Computed values

At the HSE03 level, Ba$_2$Au$_2$Zn (C2/m, #12) (+0.8% equibiaxial strain in (001)) shows a mean density of states in a window of roughly ±0.2 eV centred on E$_F$ of 0.610 states/eV per atom.
At the optB86b-vdW level, Ta$_2$CrTe$_6$ (C2/m, #12) shows a mean density of states in a window of roughly ±0.2 eV centred on E$_F$ of 0.667 states/eV per atom, a spin polarization ratio near the Fermi energy of 15.58 % and a maximum local spin moment of 2.836 Bohr magnetons.
At the PBEsol level, TiSi$_3$NbC$_5$ (P3m1, #156) (+0.5% [0001] uniaxial strain) shows a mean density of states in a window of roughly ±0.2 eV centred on E$_F$ of 0.317 states/eV per atom, a strain-induced change in total energy of 0.241 meV per atom and a σ$_{uniaxial}$ (tensile > 0) of 1.613 GPa.
According to r2SCAN, BaAu$_2$AlSn (P4/nmm, #129) (at 1 gigapascals) has a mean density of states in a window of roughly ±0.2 eV centred on E$_F$ of 0.508 states/eV per atom.
According to r2SCAN, V$_6$MoRu (P4/mmm, #123) has a mean density of states in a window of roughly ±0.2 eV centred on E$_F$ of 0.972 states/eV per atom.
According to vdW-DF-C09, BaIr$_2$Ga$_5$ (Immm, #71) (sheared by +4.5% between the [001] and [100] axes) has a mean density of states in a window of roughly ±0.2 eV centred on E$_F$ of 0.420 states/eV per atom.
According to HSE06, PbHgTe2 (Amm2) (at 4 GPa) has a mean density of states in a window of roughly ±0.2 eV centred on E$_F$ of 0.318 states/eV per atom and an average v$_F$ of 5.312 10⁵ m/s.
According to r2SCAN, Co$_5$Ir (P4/mmm, #123) has a mean density of states in a window of roughly ±0.2 eV centred on E$_F$ of 0.854 states/eV per atom, a spin polarization ratio near the Fermi energy of -60.40 % and a maximum local spin moment of 2.013 Bohr magnetons.
According to PBEsol, Zr$_4$AlCdC$_2$ (P$\bar{6}$m2, #187) has a mean density of states in a window of roughly ±0.2 eV centred on E$_F$ of 0.593 states/eV per atom.
At the LDA level, NiNbO$_3$ (R$\bar{3}$c, #167) shows a mean density of states in a window of roughly ±0.2 eV centred on E$_F$ of 0.894 states/eV per atom, a spin polarization ratio near the Fermi energy of -97.52 % and a maximum local spin moment of 0.960 Bohr magnetons.
According to HSE06, Pt$_2$Ag$_3$ (I4/mmm, #139) has a mean density of states in a window of roughly ±0.2 eV centred on E$_F$ of 0.306 states/eV per atom, a G$_H$ of 43.99 GPa, an E$_{Hill}$ of 119.8 GPa, an elastic stiffness constant C$_{11}$ of 243.6 GPa, an elastic stiffness constant C$_{12}$ of 81.40 GPa and an elastic stiffness constant C$_{13}$ of 118.8 GPa.
At the PBEsol level, Ta3Cd2 (I4/mmm) shows a mean density of states in a window of roughly ±0.2 eV centred on E$_F$ of 0.481 states/eV per atom.
At the r2SCAN level, Au$_4$MnGa (Cmmm, #65) shows a mean density of states in a window of roughly ±0.2 eV centred on E$_F$ of 0.283 states/eV per atom, a spin polarization ratio near the Fermi energy of -7.36 %, a G$_H$ of 20.78 GPa, an E$_{Hill}$ of 59.16 GPa, a maximum local spin moment of 4.232 Bohr magnetons and a Poisson's ratio (Voigt–Reuss–Hill average) of 0.424.
According to LDA, TaW$_2$S$_6$ (Cm, #8) (uniaxial ε_[010] = +1.6%, ε$_⊥$ = 0) has a mean density of states in a window of roughly ±0.2 eV centred on E$_F$ of 0.293 states/eV per atom.
At the LAK level, D022 NbAl$_3$ shows a mean density of states in a window of roughly ±0.2 eV centred on E$_F$ of 0.138 states/eV per atom.
At the r2SCAN+rVV10 level, Si$_2$Te$_3$ (P$\bar{3}$1m, #162) shows a mean density of states in a window of roughly ±0.2 eV centred on E$_F$ of 0.353 states/eV per atom.
According to HSEsol+SOC, NbTa$_4$PtAl$_2$ (Pm, #6) (cell parameters taken from NbMo$_4$PtAl$_2$) has a mean density of states in a window of roughly ±0.2 eV centred on E$_F$ of 0.339 states/eV per atom.
According to r2SCAN, ordered Hf$_{0.5}$Zr$_{0.5}$ZnGa$_2$ (I4/mmm, #139) (-0.5% equibiaxial strain in (110)) has a mean density of states in a window of roughly ±0.2 eV centred on E$_F$ of 0.240 states/eV per atom, a strain-induced change in total energy of 0.738 meV per atom and an average in-plane normal stress (+ tensile, − compressive) of -1.289 GPa.
At the vdW-DF2 level, Zr$_2$TaS$_5$Te (Cm, #8) (+0.5% equibiaxial strain in (001)) shows a mean density of states in a window of roughly ±0.2 eV centred on E$_F$ of 0.433 states/eV per atom.
According to PBEsol, ZrNi2Cu (I4/mmm) (on the lattice of ZrPd2Cu) has a mean density of states in a window of roughly ±0.2 eV centred on E$_F$ of 0.463 states/eV per atom, an average v$_F$ of 4.075 10⁵ m/s and a maximum local spin moment of 0.000 Bohr magnetons.
At the HSE06 level, Ca$_2$LiAuIn$_4$ (Amm2, #38) (cell parameters taken from Sr$_2$LiAuIn$_4$) shows a mean density of states in a window of roughly ±0.2 eV centred on E$_F$ of 0.298 states/eV per atom.
At the r2SCAN level, FeCo3Al2 (P4/mmm) (+1% uniaxial strain along [001]) shows a mean density of states in a window of roughly ±0.2 eV centred on E$_F$ of 0.245 states/eV per atom, a spin polarization ratio near the Fermi energy of 17.53 % and a maximum local spin moment of 3.124 Bohr magnetons.
According to OFR2, rock-salt GaTe (Fm$\bar{3}$m, #225) (+0.75% [001] uniaxial strain) has a mean density of states in a window of roughly ±0.2 eV centred on E$_F$ of 0.395 states/eV per atom, an average v$_F$ of 11.36 10⁵ m/s, a strain-induced change in total energy of 0.070 meV per atom and a σ$_{uniaxial}$ (tensile > 0) of 0.491 GPa.
At the WC level, Ta$_2$WCo$_5$ (Pmmm, #47) (at 12 gigapascals) shows a mean density of states in a window of roughly ±0.2 eV centred on E$_F$ of 0.951 states/eV per atom.
According to r2SCAN, MnGa$_4$ (Im$\bar{3}$m, #229) (+1% equibiaxial strain in (110)) (remark: not the ground state) has a mean density of states in a window of roughly ±0.2 eV centred on E$_F$ of 0.286 states/eV per atom, a spin polarization ratio near the Fermi energy of 70.05 %, a maximum local spin moment of 1.178 Bohr magnetons, a μ$_{orb}$ of the most magnetic element of -0.005 Bohr magnetons, a strain-induced change in total energy of 2.174 meV per atom and an average in-plane normal stress (+ tensile, − compressive) of 2.032 GPa. Experimentally, MnGa4 (Im-3m) has an ordered moment of 0.8 μB (for Mn, at 1.5 K, by neutron powder diffraction, on a polycrystal).
According to BLYP, Mn$_3$CuAl$_4$ (Pmmm, #47) (+2.4% equibiaxial strain in (001)) has a mean density of states in a window of roughly ±0.2 eV centred on E$_F$ of 0.883 states/eV per atom, a spin polarization ratio near the Fermi energy of -42.17 % and a maximum local spin moment of 1.868 Bohr magnetons.
According to MS1, Co2FePtNi2 (P4mm) has a mean density of states in a window of roughly ±0.2 eV centred on E$_F$ of 0.786 states/eV per atom, a spin polarization ratio near the Fermi energy of -58.02 % and a maximum local spin moment of 2.891 Bohr magnetons.
At the HSE06 level, BaCu4P2 (R-3m) (-3% biaxial strain in the (0001) plane) shows a mean density of states in a window of roughly ±0.2 eV centred on E$_F$ of 0.179 states/eV per atom.
At the LDA level, RbHf$_2$Cl$_6$ (P$\bar{3}$1m, #162) shows a mean density of states in a window of roughly ±0.2 eV centred on E$_F$ of 0.819 states/eV per atom.
According to TPSS, Si$_5$C$_3$ (P$\bar{4}$m2, #115) (at 3 gigapascals) (remark: doubtful) has a mean density of states in a window of roughly ±0.2 eV centred on E$_F$ of 0.235 states/eV per atom.
At the r2SCAN level, Ta$_5$Cr$_4$ (I4/mmm, #139) (-1% equibiaxial strain in (110)) shows a mean density of states in a window of roughly ±0.2 eV centred on E$_F$ of 0.798 states/eV per atom, a strain-induced change in total energy of 2.977 meV per atom and an average in-plane normal stress (+ tensile, − compressive) of -3.172 GPa.
At the LDA+SOC level, LuPd$_3$ (Pm$\bar{3}$m, #221) shows a mean density of states in a window of roughly ±0.2 eV centred on E$_F$ of 0.657 states/eV per atom and an average v$_F$ of 3.760 10⁵ m/s.